We ran PBEsol+DMFT on Mo2Fe3Co [P6_3/mmc] and found that its largest long-lived d-shell local moment in the paramagnetic state is 0.726 Bohr magnetons, its maximum instantaneous local moment of a d shell is 1.919 Bohr magnetons and its quasiparticle mass enhancement factor m*/mb is 1.704. We ran rev-vdW-DF2 on Mo4S3SeTe4 [P3m1] and found that its lattice constant a is 3.359 Å, its c is 26.57 Å, its volumetric mass density is 6.840 g/cc, its mean nearest-neighbour distance is 2.589 Å, its shortest Mo–X distance (X in the first shell) is 2.449 Å and its longest Mo bond length in the first coordination shell is 2.708 Å. When Na2CoF2Cl2 [C2/m] (udud magnetic order) is calculated with DFT (PBEsol), the mean nearest-neighbour distance is 2.174 Å. We ran hybrid DFT (HSE06) on 4H-zinc sulphide (applied [0001]–[1-100] shear of +1.8%) and found that its calculated minimum direct energy gap is 3.306 eV, its strain energy is 0.626 meV per atom and its shearing stress is 0.532 GPa. As measured, unstrained ZnS (4H, P63mc) has a band gap of 3.85 eV. We ran RPA@r2SCAN on sodium niobium oxide [P4mm] and found that its formation enthalpy is -2.64 eV/atom. As measured, NaNbO3 (Pbcm) has a formation enthalpy of -1315.9 kJ/mol (298 K). When Rh2Pt4In7Sn [Pm] (ε_[100] = +1.6%, uniaxial) is calculated with HSE12, the calculated Eg is 0.00 eV. We ran TASK on TiNBr [R-3m] (+1.5% biaxial strain in the (0001) plane) and found that its directional harmonic mean hole mass ⟨1/mh*⟩⁻¹ is 1.548 m₀. We ran DFT (r2SCAN) on RhAg2Cu2Al5 [Cm] and found that its electronic density of states near the Fermi level (within about 0.2 eV) is 0.262 states/eV per atom. We ran DFT (r2SCAN) on MgCu2Zn3O6 [P31m] and found that its net spin moment is 0.17 μ_B/atom. We ran hybrid DFT (HSE06) on AlB3N4 [Amm2] (remark: doubtful: it includes the strain energy of another functional's geometry) and found that its formation enthalpy is -1.05 eV/atom. We ran DFT (LDA) on SiSn [I-4] (-1.6% biaxial strain parallel to (001)) and found that its calculated minimum direct energy gap is 0.782 eV. We ran WC on CaPb2S3 [P-3m1] and found that its elastic constant C13 is 46.83 GPa, its elastic constant C33 is 94.22 GPa, its elastic constant C44 is 50.68 GPa, its isotropic Poisson ratio (VRH) is 0.263, its polycrystalline longitudinal sound velocity is 4.208 km/s and its polycrystalline transverse sound velocity is 2.387 km/s. When ZrVW [Imma] (ε_[001] = -1.2%, uniaxial) is calculated with DFT (r2SCAN), the cell volume per atom is 17.4 A^3/atom. We ran DFT (LDA) on Po3P2 [R-3m] and found that its cell volume per atom is 27.0 A^3/atom. When BaCa3S4 [Cmmm] is calculated with DFT (r2SCAN), the directional harmonic mean hole mass ⟨1/mh*⟩⁻¹ is 0.591 m₀, the Hill-averaged shear modulus GH is 35.93 GPa, the polycrystalline Young's modulus (Hill) is 88.82 GPa, the isotropic Poisson ratio (VRH) is 0.236 and the polycrystalline longitudinal sound velocity is 5.777 km/s. When Pd2CoNiGe2 [P-4m2] is calculated with RPA@r2SCAN, the formation enthalpy is -0.37 eV/atom. When BiPTe3 [R3m] is calculated with RPA@r2SCAN, the formation enthalpy is 0.03 eV/atom. When Hg2SiSe4 [I-42m] (at the lattice parameters of Hg2SiS4) is calculated with MACE-MPA-0 (machine-learned potential), the Hill-averaged shear modulus GH is 8.26 GPa, the polycrystalline Young's modulus (Hill) is 23.55 GPa, the elastic constant C11 is 69.24 GPa, the elastic constant C12 is 43.82 GPa, the elastic constant C13 is 51.52 GPa and the elastic constant C33 is 51.72 GPa. We ran TPSSh on SrLaAsSe [R3m] and found that its calculated Eg is 1.31 eV. We ran DFT (PBEsol) on Cd4SeSTe2 [Aem2] and found that its Debye characteristic temperature from elastic data is 176.8 K. We ran EAM (force field) on Co2PtCu8 [C2/m] and found that its cell volume per atom is 11.6 A^3/atom. When C18H10Cl2O2S2 [P-1] (at a pressure of 3 GPa) is calculated with r2SCAN50, the calculated Eg is 4.18 eV. Experimentally, C18H10Cl2O2S2 (P-1) at ambient pressure has an optical gap of 2.08 eV (295 K, optical spectroscopy). When Sr2TeSeV4O16 [C2/m] (ε_[100] = +1.5%, uniaxial) is calculated with DFT (r2SCAN) (remark: doubtful), the directional harmonic mean hole mass ⟨1/mh*⟩⁻¹ is 2.769 m₀. We ran MS2 on La2LuScO6 [P-6m2] and found that its formation enthalpy is -3.37 eV/atom. When Ca4Bi2O [I4/mmm] is calculated with GLLB-SC, the calculated minimum direct energy gap is 2.284 eV. We ran DFT (PBEsol) on Ti3Si4C7 [R3m] (at a pressure of 1.5 GPa) and found that its median optical excitation energy is 3.671 eV. We ran LAK on CrCo [Pnma] (at 20 GPa) and found that its electronic density of states near the Fermi level (within about 0.2 eV) is 1.031 states/eV per atom. We ran DFT (PBEsol) on ScB3N4 [Amm2] and found that its formation enthalpy is -0.88 eV/atom. When YPd5S [P4/mmm] is calculated with DFT (r2SCAN), the formation enthalpy is -0.63 eV/atom. When PdAuAg2Bi6 [P2] is calculated with DFT (r2SCAN), the reflectance at 589 nm is 68.50 %, the index of refraction n for 589 nm light is 2.328, the index of refraction n for 193 nm light is 0.801 and the k at 193 nm is 1.919. When Sr3Fe2O4Br2 [I4/mmm] (at the lattice parameters of Sr3Fe2O4Cl2) is calculated with HSEsol (remark: doubtful: the run may have ended in a false, metastable or unconverged electronic or spin state), the calculated Eg is 0.00 eV. We ran SOGGA11 on BaGe2As2 [P4_2mc] (applied [001]–[100] shear of +3%) (remark: doubtful: the gap is so narrow that the bands may be crossed or inverted) and found that its calculated minimum direct energy gap is 0.241 eV.